First-principles data

SevenNet-l3i5 (machine-learned potential) predicts that Nb5Ru (P4/mmm) has a formation enthalpy of -0.1 eV/atom.
PBEsol gives high-temperature Ru2Ge3 (+3% (001) biaxial strain) a volume of 16 Å3/atom. As measured, unstrained Ru2Ge3 (P-4c2) has a volume of 14.76 Å³/atom (diffraction).